Simulation summary

formula; space group; method; longitudinal sound speed [km/s]; shear-wave speed [km/s]; θ_D [K]; measured
Yb2Ni12P7; No. 174; LDA; 5.93; 2.95; 435; -
neodymium zirconate (Nd2Zr2O7); No. 227; GGA-PBE; 6.68; 3.74; 512; Debye temperature 514 K (pyrochlore, powder, calorimetric, heat capacity)
ruthenium (Ru); -; BEEF-vdW; 6.73; 3.95; 542; longitudinal speed of sound 6.78 km/s (single crystal, 295 K), transverse speed of sound 3740 m/s, or 3.74 km/s (hcp), Debye temperature 600 K (hexagonal, approximate)
yttrium aluminum garnet (YAG); -; LDA; 8.55; 4.88; 738; longitudinal speed of sound 8.6 km/s (Voigt-Reuss-Hill average of measured elastic constants), transverse speed of sound 4.94 km/s (garnet, 298 K, zero-pressure intercept of fit to high-pressure data, sideband fluorescence), Debye temperature 741 K (garnet, single crystal, from elastic constants, from measured elastic constants, Brillouin scattering)
Ti2AlC MAX phase; No. 194; vdW-DF-cx; 8.61; 5.39; 739; longitudinal speed of sound 8500 m/s, or 8.5 km/s (211 MAX phase), transverse speed of sound 5400 m/s, or 5.4 km/s (211 MAX phase), Debye temperature 741 K (polycrystal, from elastic constants, resonant ultrasound spectroscopy)
iron trigallide (FeGa3); No. 136; revPBE; 5.22; 3.09; 399; Debye temperature 382 K (single crystal, calorimetric, T^3 term of heat capacity below 3 K)
NdAlGe; No. 109; vdW-DF2; 4.32; 2.48; 282; -
CeB6; Pm-3m; PBE+D3; 8.25; 4.97; 738; Debye temperature 390 K
molybdenum borocarbide (Mo2BC); No. 63; revPBE; 8.07; 4.64; 699; Debye temperature 529 K (orthorhombic, calorimetric, counted per Mo atom only)
PdPb2; No. 140; AM05; 2.93; 1.33; 156; Debye temperature 152 K (calorimetric, low-temperature specific heat)
SmPd2Al3; No. 191; PBE+D3; 5.48; 3.09; 394; -
chromium (Cr); No. 229; optB86b-vdW; 7.21; 4.18; 606; longitudinal speed of sound 6850 m/s (A2 (bcc), 323 K), transverse speed of sound 4.005 km/s (polycrystal, 293 K), Debye temperature 630 K (compiled low-temperature limit)
CsCl-type CsI; Pm-3m; revPBE; 1.72; 0.928; 75.3; longitudinal speed of sound 2.225 km/s (CsCl type, 286 K, Hill average from single-crystal constants, ultrasonic pulse), transverse speed of sound 1.276 km/s (CsCl type, 286 K, Hill average from single-crystal constants, ultrasonic pulse), Debye temperature 101 K (CsCl type, 298 K, diffraction, X-ray Debye-Waller factors)
bcc Fe; Im-3m; LDA; 6.79; 3.65; 552; longitudinal speed of sound 6.064 km/s (298 K), transverse speed of sound 3.24 km/s (polycrystal, 295 K), Debye temperature 464 K (α, calorimetric, low-temperature limit)
α-titanium; -; r2SCAN+D4; 6.42; 3.41; 440; longitudinal speed of sound 6.07 km/s (polycrystal, 295 K), transverse speed of sound 3.125 km/s (polycrystal, 295 K), Debye temperature 420 K (α, calorimetric)
A15 Nb3Ir; -; LAK; 5.72; 3.15; 398; Debye temperature 377 K (calorimetric, specific heat)